1. ZnGa4As4S (R3m, rhombohedral): r2SCAN+rVV10 volume 21.9 Å³/atom
2. Sr2MgTeO6 (C2/m): OFR2 volume 12.4 Å³/atom
3. chalcopyrite MgSiP2 (I-42d, tetragonal): MS-PBEl volume 21.1 Å³/atom; vs experiment: volume = 20.65 Å³/atom (diffraction)
4. GaAl2As3 (I-4m2, tetragonal), external pressure of 2 GPa: vdW-DF2 volume 24.3 Å³/atom
5. Li2AlInSe4 (I-4, tetragonal): PET-OMAD-S (machine-learned potential) volume 24.3 Å³/atom
6. SrIn4Bi2 (C2/m): HSEsol+SOC volume 28.5 Å³/atom
7. CuPt-ordered InAlP2, external pressure of 6 GPa: GFN1-xTB (tight binding) volume 22.1 Å³/atom
8. Ag3TaSSe3 (R3m, rhombohedral), (0001) biaxial strain, ε = -2.25%: PET-OMat-S (machine-learned potential) volume 29.5 Å³/atom
9. Ta3NbAs4Se4 (Pm, monoclinic): HSE03 volume 19.1 Å³/atom
10. InGa2B2P5 (R3m), at 1.5 GPa: PBEsol volume 17.2 Å³/atom
11. Ni2B (I4/mcm, tetragonal): HSE03 volume 8.5 Å³/atom; vs experiment: volume = 8.82 Å³/atom (diffraction)
12. Ga4PAs2Sb (Pmm2): PBEsol volume 23.3 Å³/atom
13. B2 YCd: r2SCAN+D3(BJ) volume 25.6 Å³/atom; vs experiment: volume = 25.72 Å³/atom (diffraction)
14. Ru2CoAl4 (R-3m), -2% uniaxial strain along [11-20]: PBEsol volume 13.9 Å³/atom
15. Sr2Rh3Zn (R-3m, rhombohedral): SG4 volume 18.7 Å³/atom
16. Au3GaSb2 (I4/mmm): SG4 volume 21.5 Å³/atom